When triclinic C5H3ClN2O2 (P1) (under 4 GPa pressure) is calculated with HSE06+D3(BJ), the calculated smallest direct gap is 3.669 eV.

When triclinic LuMoO4Br (P-1) (uniaxially strained by +0.8% along [001]) is calculated with HSE06, the volume is 17.4 Å³/atom.

When WC-type MoP (+3% equibiaxial strain in (11-20), other strain components zero) is calculated with r²SCAN, the calculated band gap is 0.00 eV. Experiment gives unstrained MoP (P-6m2) a band gap of 0 eV (a metal, no gap).

When hexagonal CaPd5 (P6/mmm) is calculated with PET-OMAD-S (machine-learned potential), the shear modulus (Hill average) is 59.90 GPa, the Young's modulus (Hill average) is 156.5 GPa, the elastic constant C11 is 201.3 GPa, the elastic constant C12 is 88.50 GPa, the elastic constant C13 is 96.27 GPa and the elastic constant C33 is 260.0 GPa.

When cubic ZrNbMoPd (F-43m) is calculated with SCAN, the density of states within about 0.2 eV of the Fermi level is 0.793 states/eV per atom and the mean Fermi velocity is 3.733 10⁵ m/s.

We ran HSE06 on cubic VW (Fd-3m) and found that its volume is 14.4 Å³/atom.

We ran WC on HfRuN (P4/nmm) and found that its density of states within about 0.2 eV of the Fermi level is 0.690 states/eV per atom.

We ran PBEsol+D3(BJ) on rhombohedral Cd3HgTe4 (R3m) (uniaxially strained by +2.25% along [1-100]) and found that its calculated smallest direct gap is 0.324 eV. Measurements on Cd0.75Hg0.25Te (alloy, F-43m) find an optical gap of 1.15 eV (film, electrodeposited as x = 0.72, annealed at 300 C with Hg loss, optical absorption).

We ran r²SCAN on Ga3AlAs3Sb (Amm2) and found that its lattice constant a is 4.093 Å, its lattice constant b is 8.191 Å, its lattice constant c is 11.58 Å, its density is 4.986 g/cm³ and its mean distance to the nearest neighbour is 2.478 Å.

When tetragonal Ba2InO3F (P4/nmm) is calculated with HSE06, the volume is 17.3 Å³/atom.

When monoclinic Cs3KAu2AsP (Pm) (+2% equibiaxial strain in (001), other strain components zero) is calculated with PBEsol, the energy relative to the unstrained cell is 2.972 meV/atom and the mean in-plane stress, positive in tension is 0.680 GPa.

We ran r²SCAN on orthorhombic Mo4SiCN2 (Pmm2) and found that its calculated band gap is 0.00 eV.

We ran PET-OMat-S (machine-learned potential) on trigonal MgCdSnS3 (P3m1) (+0.5% equibiaxial strain in (11-20)) and found that its energy relative to the unstrained cell is 0.315 meV/atom and its mean in-plane stress, positive in tension is 0.510 GPa.

We ran TM on tetragonal HfW2VC4 (I4/mmm) and found that its density of states within about 0.2 eV of the Fermi level is 0.486 states/eV per atom.

We ran r²SCAN0 on PbO2 (Pnnm) (at 4.5 GPa) (remark: doubtful) and found that its calculated smallest direct gap is 1.553 eV.

We ran r²SCAN on Zn2STe (P3m1) (+3% uniaxial strain along [11-20], other dimensions held) and found that its energy relative to the unstrained cell is 6.282 meV/atom and its uniaxial stress, positive in tension is 2.712 GPa.

We ran TM on cubic Sc6Ga2O (Fm-3m) and found that its calculated band gap is 0.00 eV.

We ran BEEF-vdW on tetragonal MgGaP (P4/nmm) and found that its calculated band gap is 0.00 eV.

We ran r²SCAN on GeSi4C4Sn (I-4) (-0.75% uniaxial strain along [001]) and found that its lowest optical phonon at the zone centre (negative if imaginary) is 179.3 cm⁻¹, its mean lattice thermal conductivity at 300 K is 79.00 W/(m K), its lattice thermal conductivity across the c axis at 300 K is 79.61 W/(m K), its lattice thermal conductivity along the c axis at 300 K is 77.77 W/(m K) and its mean lattice thermal conductivity at 300 K with a single isotope of each element is 88.78 W/(m K).

When cubic spinel Zn2GeO4 is calculated with LDA, the mean electronic relative permittivity is 4.527, the long-wavelength refractive index (mean over directions) is 2.128 and the birefringence (extraordinary less ordinary index) is 0.000. In the lab, Zn2GeO4 (hexagonal, R-3) shows a refractive index of 1.802 (at 589 nm, along c).

We ran MACE-MPA-0 (machine-learned potential) on tetragonal Sr4AuGa (P4/mmm) and found that its volume is 37.3 Å³/atom.

We ran PET-OMAD-S (machine-learned potential) on tetragonal K2O (P42/mnm) and found that its bulk modulus is 26 GPa.

When TiNiSi4 (R-3m) (-1.5% uniaxial strain along [11-20]) is calculated with PET-OMat-S (machine-learned potential) (remark: without LO-TO splitting), the highest zone-center phonon is 397 cm-1.

We ran r²SCAN on hexagonal Sc4SnO2Se (P-6m2) and found that its density of states within about 0.2 eV of the Fermi level is 0.392 states/eV per atom.